Compound; Symmetry; System; Theory; Remark; Result; experiment
HgTe (mercury(II) telluride); P3221; -; DFT (LDA); doubtful: it relaxed to a cell whose proportions differ from the given one's by over 8%; cell volume per atom 26.2 Å3/atom; HgTe (F-43m): volume 33.70 Å³/atom (diffraction)
Ga2Se2Te; R3m; in the unit cell of Sb2Se2Te; rev-vdW-DF2; doubtful; D(E) averaged from about 0.2 eV below to about 0.2 eV above E_F 0.437 states/eV per atom; -
Ru2SrBaO6; Imm2; -; SevenNet-0 (machine-learned potential); -; "polycrystalline shear modulus in the Voigt-Reuss-Hill approximation 32.84 GPa; E_Hill 91.53 GPa; Poisson's ratio from the Hill-averaged bulk and shear moduli 0.394; aggregate compressional wave velocity V_P 5.300 km s⁻¹; S-wave velocity of the polycrystalline material 2.221 km s⁻¹; Θ_D (elastic) 317.7 K"; -
ZnHgSeTe; Pmm2; -; DFT-PBE; -; compression modulus 43 GPa; -
YC2; P6/mmm; -; DFT-r2SCAN; -; "density 5.716 g/cm³; mean nearest-neighbor separation 2.111 Å; lattice parameter a 3.229 Å; lattice constant c 3.633 Å; average distance from the C site to its 3 nearest neighbors 1.864 Å"; YC2 (tetragonal, I4/mmm): density 4.53 g/cm³
TiHfZn2O6; C2/m; -; RPBE+U; -; electron band mass 1.59 m_0; -
GaIn2BiO6; R3; -; DFT-PBE; -; "harmonic mean of the directional hole effective masses 2.695 m_0; polycrystalline shear modulus in the Voigt-Reuss-Hill approximation 51.92 GPa; E_Hill 139.2 GPa; stiffness matrix element C11 243.8 GPa; stiffness matrix element C12 129.0 GPa"; -
CoNi2Cu; R3m; -1.2% uniaxial strain along [11-20]; PET-OMat-S (machine-learned potential); -; "E(ε) − E(0) 1.280 meV per atom; applied uniaxial stress (σ > 0 for tension) -3.100 GPa"; -
Al2CuTi3; P2/m; sheared by +6.75% between the [001] and [010] axes; DFT (LDA); -; "D(E) averaged from about 0.4 eV below to about 0.4 eV above E_F 0.932 states/eV per atom; E(ε) − E(0) 13.98 meV per atom; stress in shear 4.515 GPa"; -
TaMoN2; Pnnm; -; DFT-r2SCAN; -; calculated energy gap 0.00 eV; -
NaCsGeAs2; Ima2; -; DFT (LDA); doubtful; harmonic mean of the directional hole effective masses 1.573 m_0; -
FeCdO2; P4/mmm; -; DFT (LDA); -; cell volume per atom 11.0 Å3/atom; -